Computed values

[r²SCAN] CaMgF4 (space group P4/mmm): volume = 11.7 Å^3/atom
[r²SCAN] GaIn3SeTe3 (space group Immm): volume = 27.9 Å^3/atom
[PBEsol] BaMnSb2 (space group I4/mmm): volume = 28.8 Å^3/atom; vs experimental value: volume 31.22 Å³/atom (diffraction)
[Stillinger-Weber (force field)] HgTe2Zn (space group P3m1): volume = 30.9 Å^3/atom
[PBE] AlGaPSb (space group Pmm2): volume = 25.3 Å^3/atom
[PBEsol] CoFeNiPt (space group Pmmm): volume = 11.9 Å^3/atom
[PBEsol] AlGaZn (space group R-3m): volume = 17.7 Å^3/atom
[PBE] Pb3Hg3STe5 (space group Pmmm): volume = 31.1 Å^3/atom
[PBEsol] rock-salt CV (space group Fm-3m): volume = 8.8 Å^3/atom; vs experimental value: volume 9.14 Å³/atom (diffraction)
[PET-MAD-S 1.6 (machine-learned potential)] alpha-PbO2-type O2Ti: volume = 10.2 Å^3/atom; vs experimental value: O2Ti (P42/mnm): volume 10.39 Å³/atom (300 K, diffraction)
[PBEsol] Mg3Cd5 (space group P3m1), +1.5% uniaxial strain along [1-100]: volume = 21.2 Å^3/atom
[MACE-MPA-0 (machine-learned potential)] C2NbTa3 (space group Cm): volume = 13.9 Å^3/atom
[rev-vdW-DF2] SeSn (space group F-43m): volume = 38.1 Å^3/atom; vs experimental value: SeSn (Fm-3m): volume 27.27 Å³/atom (diffraction)
[PBEsol] GeSi3 (space group P-4m2): volume = 20.6 Å^3/atom
[PBEsol] As5Ga8P3 (space group P2), -2.25% [100] uniaxial strain: volume = 21.4 Å^3/atom
[r²SCAN] Mg5PbS3Se3 (space group Cm), at a pressure of 8 GPa: volume = 21.7 Å^3/atom
[SevenNet-0 (machine-learned potential)] CoFe (space group C2/m): volume = 11.5 Å^3/atom; vs experimental value: CoFe (Pm-3m): volume 11.66 Å³/atom (diffraction)
[PBEsol] Heusler CoCu2Sn (remark: not the ground state): volume = 13.3 Å^3/atom
[r²SCAN] rock-salt LaTe (space group Fm-3m), +1.5% isotropic strain within the (110) plane: volume = 34.7 Å^3/atom; vs experimental value: unstrained LaTe (Fm-3m): volume 32.91 Å³/atom (diffraction)
[PBE] BiHf2KO6 (space group C2/m): volume = 18.6 Å^3/atom
[PBE+D3(BJ)] BiSbTe3 (space group C2/m): volume = 32.6 Å^3/atom
[PBE+D3(BJ)] Hf3S8Ti (space group P2/m), +0.75% isotropic strain within the (001) plane: volume = 20.9 Å^3/atom
[r²SCAN] cubic O3RuSr (remark: doubtful): volume = 12.3 Å^3/atom; vs experimental value: O3RuSr (Pnma): volume 12.08 Å³/atom (diffraction)
[PBEsol] Mn3PtZn4 (space group Cmmm), alternating spin-up and spin-down (100) planes: volume = 13.2 Å^3/atom